{"formula": "nickel diphosphide", "sg": "Pnnm, orthorhombic", "xc": "r2SCAN meta-GGA", "atomic volume [Å^3/atom]": 14, "lab value": "NiP2 (C2/c): volume = 14.59 Å³/atom (diffraction)"}
{"formula": "sodium hydroselenide", "sg": "R-3m, rhombohedral", "xc": "r²SCAN+rVV10", "bulk modulus K [GPa]": 22}
{"formula": "BaSb2F12", "sg": "P-1", "xc": "HSE06+D3", "theoretical band gap Eg [eV]": 7.6}
{"formula": "Ca2IP", "sg": "R-3m, rhombohedral", "xc": "G0W0@r²SCAN (with r²SCAN's spin-orbit coupling added)", "theoretical Eg^dir (G0W0+SOC) [eV]": 3.34, "smallest vertical gap minus band gap by single-shot GW including spin-orbit effects [eV]": 0.33}
{"formula": "LiAsF6·3H2O", "sg": "P63mc, hexagonal", "xc": "r²SCAN+rVV10", "atomic volume [Å^3/atom]": 9}
{"formula": "SrRhIO6", "sg": "P312", "xc": "r2SCAN meta-GGA", "ε∞": 4.40}
{"formula": "skutterudite Os4Sb12Sr", "xc": "PBEsol, at 300 K with vibrations", "atomic volume at 300 K with phonon contributions (PBEsol) [Å^3/atom]": 24.05}
{"formula": "As2ScY", "sg": "P4/mmm, tetragonal", "xc": "DFT (PBEsol)", "phonon-limited electrical resistivity at 300 K in the lowest-resistivity direction [μΩ-cm]": 20.26, "resistivity anisotropy ρ_max/ρ_min": 1.26, "phonon-limited electrical resistivity at 77 K from the Ziman formula [μΩ-cm]": 2.88, "phonon-limited TCR at 300 K [% per K]": 0.38, "τ_Drude(300 K) [fs]": 32.6, "DFT-PBEsol intraband plasma frequency [eV]": 2.53}